Task: estimate the DFT (r2SCAN) result for BAlN2 (P-4m2) (-1% biaxial strain in the (001) plane).
Answer: calculated VBM–CBM gap 3.70 eV

In the lab, unstrained RuSi0.5Ge0.5 (alloy, P213) shows a band gap of 0.2 eV (electrical transport).
Task: estimate the DFT (LDA) result for monoclinic Ge1 Ru2 Si1 (P2_1) (+1.6% strain applied along the [010] axis) (remark: doubtful: the gap is so narrow that the bands may be crossed or inverted).
Answer: calculated VBM–CBM gap 0.06 eV